First-principles data

| formula | symmetry | theory | result | measured |
|---|---|---|---|---|
| Ca3ScGa4 | P4/mmm | r2SCAN | minimum Sc–Ga interatomic distance 2.91 Å; minimum Ca–Ga interatomic distance 3.13 Å | - |
| Au3Pt2La4 | P-3m1, No. 164 | r2SCAN | nearest-neighbour Au–Au distance 2.86 Å; minimum La–Pt interatomic distance 2.97 Å; minimum La–Au interatomic distance 3.11 Å | - |
| Ga2Cu2CaSr | P-3m1, No. 164 | r2SCAN | light transmittance τ_v of a 10 nm layer 50 %; energy width ΔE of the hyperbolic window 0.00 eV; mean ε2 over 800–2500 nm (interband only, no Drude term) 27 | - |
| SbCl3 | Pnma, No. 62 | r2SCAN+rVV10 | principal component of the electric field gradient at the antimony site -24.7 ×10²¹ V/m²; asymmetry parameter of the electric field gradient at Sb 0.23; modulus of the antimony nuclear quadrupole coupling e²Qq/h 324 MHz; highest Sb NQR frequency 96.3 MHz | field gradient asymmetry 0.187 (for Sb, by Mössbauer spectroscopy) |
| MoCrAs2 | Pmc21 | r2SCAN | d ln M/d ln V 1.87; bulk modulus of elasticity 109 GPa | - |
| Zn2Ni3Sr | P6/mmm, No. 191 | r2SCAN | maximum ρλ over the transport axes 21.0 ×10⁻¹⁶ Ω m² | - |
| Pd4Ca2Ge3Sb | P-4m2, No. 115 | r2SCAN | maximum ρλ over the transport axes 49.1 ×10⁻¹⁶ Ω m² | - |
| MgNi2Ga2 | P4/mbm | r2SCAN | volume-specific absorption cross-section σ_abs/V of a small sphere in H₂O (400–700 nm) 18 μm²/μm³; volume-specific absorption cross-section σ_abs/V of a small sphere in H₂O (700–1350 nm) 5.6 μm²/μm³ | - |
| NaCeC2O6 | Pmc21, No. 26 | r2SCAN+U | splitting between the top valence band and the next same-spin band 0.00 eV; splitting between the highest spin-up and highest spin-down valence states 1.84 eV | - |
| Cu2MgSnSe4 | I-4 | r2SCAN | C16 1.2 GPa | - |
| Ba2NiAgN | P4/mmm | r2SCAN | ε_2^inter(0.5 eV) 30; ε_2^inter(0.75 eV) 19; ε_2^inter(1 eV) 16; ε_2^inter(1.25 eV) 15; ε_2^inter(1.5 eV) 7.7; ε_2^inter(2 eV) 9.0 | - |
| EuMgPd | Pnma | r2SCAN | ε_1 at 633 nm -7.3; optical dielectric constant (imaginary part, 633 nm) 14 | - |